{"compound": "GaAl3As2P2", "space_group": "P3m1", "method": "r²SCAN", "volume per atom [Å^3/atom]": 21.6}
{"compound": "RhRuZr2", "space_group": "Fm-3m", "method": "LDA", "volume per atom [Å^3/atom]": 16.6}
{"compound": "InSc2YN4", "space_group": "Pmmm", "system": "biaxially strained by +1.5% in the (010) plane", "method": "PET-OMat-S (machine-learned potential)", "volume per atom [Å^3/atom]": 13.0}
{"compound": "RhZr2Ge", "space_group": "P21/m", "method": "HSEsol", "volume per atom [Å^3/atom]": 18.3}
{"compound": "ZnHg2Cd2S5", "space_group": "R3m", "method": "PET-OMat-S (machine-learned potential)", "volume per atom [Å^3/atom]": 25.3}
{"compound": "MoTiCAs", "space_group": "P63mc", "method": "r²SCAN-L", "volume per atom [Å^3/atom]": 13.3}
{"compound": "AgAu2SrGe", "space_group": "Imm2", "method": "r²SCAN+SOC", "volume per atom [Å^3/atom]": 22.0}
{"compound": "InCuPt2", "space_group": "Fm-3m", "method": "SCAN+rVV10", "volume per atom [Å^3/atom]": 15.1}
{"compound": "Al2InN3", "space_group": "I-4m2", "method": "GGA-PBEsol", "volume per atom [Å^3/atom]": 12.0}
{"compound": "beta-W-type InNb3", "system": "pressure: 12 GPa", "method": "MS0", "volume per atom [Å^3/atom]": 17.3, "observed": "InNb3 (Pm-3n) at ambient pressure: volume = 18.64 Å³/atom (diffraction)"}
{"compound": "Ag3SeF", "space_group": "R3", "method": "r²SCAN", "volume per atom [Å^3/atom]": 20.2}
{"compound": "BaTaNbO6", "space_group": "Cm", "system": "+1.5% uniaxial strain along [001]", "method": "LDA", "volume per atom [Å^3/atom]": 15.2}
{"compound": "RbCsGeCl4", "space_group": "I4mm", "system": "+1% uniaxial deformation along [110]", "method": "TPSSh", "volume per atom [Å^3/atom]": 33.5}
{"compound": "Ru6TaW", "space_group": "P-6m2", "method": "HSEsol", "volume per atom [Å^3/atom]": 13.8}
{"compound": "Ta4Ti4SiGe3", "space_group": "Amm2", "system": "biaxially strained by -1.2% in the (100) plane", "method": "MACE-MPA-0 (machine-learned potential)", "volume per atom [Å^3/atom]": 16.8}
{"compound": "WGe", "space_group": "P4/nmm", "method": "HSE06", "volume per atom [Å^3/atom]": 15.1}